Calculated properties

B2 nickel monoaluminide by r²SCAN => volume 11.7 Å³/atom; vs observed: volume 11.96 Å³/atom (diffraction)
C2 Mo1 Sc1 (R-3m, no. 166) by r²SCAN => volume 11.1 Å³/atom
Ba4CaTiNb2O12 (Fd-3m) by r²SCAN => volume 14.2 Å³/atom
Mg2Zr2(TeO6)(BO3)2 (C2) by r²SCAN => volume 10.7 Å³/atom
InS (indium monosulfide) (R-3m, no. 166) by HSE06+D3 => volume 25.5 Å³/atom; vs observed: InS (Pnnm): volume 23.29 Å³/atom (diffraction)
Al1 Ni1 Si1 (P4/nmm, no. 129) by r²SCAN => volume 13.8 Å³/atom
ScNbC2 (P63/mmc) by r²SCAN => volume 11.8 Å³/atom
SiTe2 (silicon ditelluride) (P6_3/mmc, no. 194) by vdW-DF3-opt2 => volume 26.2 Å³/atom
chalcopyrite CuAlSe2 (I-42d) by HSE => volume 21.9 Å³/atom; vs observed: volume 21.54 Å³/atom (diffraction)
Cs2Te3 (Cmc21) by r²SCAN => volume 47.0 Å³/atom
C3 S2 Ta4 (P-3m1, no. 164) by r²SCAN+D4 => volume 13.7 Å³/atom
rutile-type chromium dioxide by r²SCAN => volume 9.4 Å³/atom; vs observed: volume 9.50 Å³/atom (diffraction)
As1 Ni1 Sc1 (F-43m, no. 216) by HSE => volume 16.2 Å³/atom
YAlSi (P63/mmc) by r²SCAN => volume 20.1 Å³/atom; vs observed: YAlSi (Cmcm): volume 19.57 Å³/atom (diffraction)
Ag1 Li1 S1 (R-3m, no. 166) by r²SCAN+D4 => volume 17.3 Å³/atom
Al1 Be2 Cu1 Te4 (I-4, no. 82) by r²SCAN+rVV10 => volume 24.7 Å³/atom